First-principles data

When an ultrathin sheet of Ca<sub>2</sub>In<sub>2</sub>S<sub>5</sub> (2L, θ = 0°, S aligned over a deeper S atom) is calculated with rVV10, the binding energy per unit area between the two layers is 0.326 J/m².
We ran r2SCAN meta-GGA on monoclinic Zn<sub>2</sub>InGaP<sub>2</sub>O<sub>2</sub> [No. 6] (1/1 superlattice) and found that its formation enthalpy is -0.87 eV atom⁻¹.
When Heusler NbCo<sub>2</sub>Ga is calculated with MS1, the magnetic moment is 0.50 μ_B/atom. In the lab, it shows a saturation moment per atom of 0.3475 μB.
When trigonal Pt<sub>2</sub>Ag [No. 164] is calculated with HSE06 hybrid DFT, the bulk elastic modulus is 201 GPa.
When hexagonal MnAl<sub>2</sub>Ge [No. 194] is calculated with r2SCAN meta-GGA, the cell volume per atom is 14.3 Å³/atom.
When tetragonal LaCuAuGe<sub>2</sub> [No. 119] is calculated with MS2, the mean density of states in a window of roughly ±0.4 eV centred on E<sub>F</sub> is 0.263 states/eV per atom.
When hexagonal Co<sub>5</sub>Pd [No. 187] is calculated with GGA-PBEsol, the magnetic moment is 1.41 μ_B/atom.
We ran r2SCAN meta-GGA on rutile-type zirconium(IV) oxide and found that its cell volume per atom is 12.9 Å³/atom. As measured, ZrO2 (P21/c) has a volume of 11.70 Å³/atom (diffraction).
We ran WC on Y2InGaC2O2 [P3m1] (2 + 2 superlattice) (remark: doubtful: it includes the strain energy of another functional's geometry) and found that its formation enthalpy is -1.34 eV atom⁻¹.
When rhombohedral Zr<sub>3</sub>Ta<sub>3</sub>Ir<sub>2</sub> [No. 155] is calculated with BEEF-vdW, the mean density of states in a window of roughly ±0.4 eV centred on E<sub>F</sub> is 0.851 states/eV per atom.
When orthorhombic Co<sub>4</sub>Pt<sub>2</sub>Cu<sub>3</sub>Ni<sub>3</sub> [No. 25] (1/1 superlattice) is calculated with SevenNet-0 (machine-learned potential), the bulk elastic modulus is 190 GPa.
When tetragonal CrCoCuIn [No. 123] (2/2 superlattice) is calculated with PET-OMat-S (machine-learned potential), the bulk elastic modulus is 111 GPa.
We ran SevenNet-0 (machine-learned potential) on rhombohedral Sc<sub>4</sub>RuAg<sub>2</sub>Ga [No. 166] and found that its elastic constant C<sub>44</sub> is 10.80 GPa, its highest zone-center phonon frequency of the computed cell is 198.6 cm^-1, its Poisson's ratio (Hill) is 0.404, its longitudinal wave velocity of the polycrystalline aggregate is 4.053 km/s, its polycrystalline transverse sound velocity is 1.625 km/s and its θ<sub>D</sub> from elastic constants is 205.1 K.
When rhombohedral ZrTiSe<sub>2</sub>H<sub>2</sub>Br<sub>2</sub> [No. 160] (2/2 superlattice) is calculated with PET-OMAD-S+D3(BJ) (machine-learned potential), the cell volume per atom is 16.5 Å³/atom.
We ran r2SCAN meta-GGA on trigonal MoWAl<sub>10</sub> [No. 149] (1/1 superlattice) and found that its cell volume per atom is 15.1 Å³/atom.
We ran MACE-MPA-0 (machine-learned potential) on tetragonal Zr<sub>2</sub>PtCo<sub>3</sub>Ge<sub>4</sub> [No. 115] and found that its G<sub>H</sub> is 43.65 GPa, its modulus of elasticity (Hill average) is 120.8 GPa, its elastic constant C<sub>11</sub> is 209.7 GPa, its elastic constant C<sub>12</sub> is 138.8 GPa, its elastic constant C<sub>13</sub> is 158.4 GPa and its elastic constant C<sub>33</sub> is 231.2 GPa.
When orthorhombic W<sub>2</sub>CoIr [No. 51] (1/1 superlattice) is calculated with OFR2, the computed bandgap is 0.00 eV.
When chalcopyrite copper indium selenide is calculated with PET-OMat-S (machine-learned potential), the cell volume per atom is 25.4 Å³/atom. Measurements on it find a volume of 24.30 Å³/atom (293 K, diffraction).
When ZrTaSeTe3 [P3m1] is calculated with rev-vdW-DF2, the mean density of states in a window of roughly ±0.4 eV centred on E<sub>F</sub> is 0.466 states/eV per atom.
When CsRbZn2SbP [P3m1] (1 + 1 superlattice) is calculated with PET-OMat-S (machine-learned potential), the bulk elastic modulus is 27 GPa.
We ran vdW-DF-cx on cubic Pt<sub>3</sub>Au [No. 221] (remark: doubtful) and found that its mean density of states in a window of roughly ±0.4 eV centred on E<sub>F</sub> is 1.135 states/eV per atom.
When tetragonal SnGeSe<sub>4</sub> [No. 82] (1/1 superlattice) is calculated with GW (G0W0 from r²SCAN), the median energy of optical transitions is 5.859 eV.
We ran SCAN on tetragonal KAu<sub>2</sub>P [No. 122] (remark: doubtful) and found that its average electron effective mass is 0.39 mₑ.
We ran GAM on tetragonal WNi<sub>3</sub> [No. 123] and found that its mean density of states in a window of roughly ±0.4 eV centred on E<sub>F</sub> is 1.573 states/eV per atom.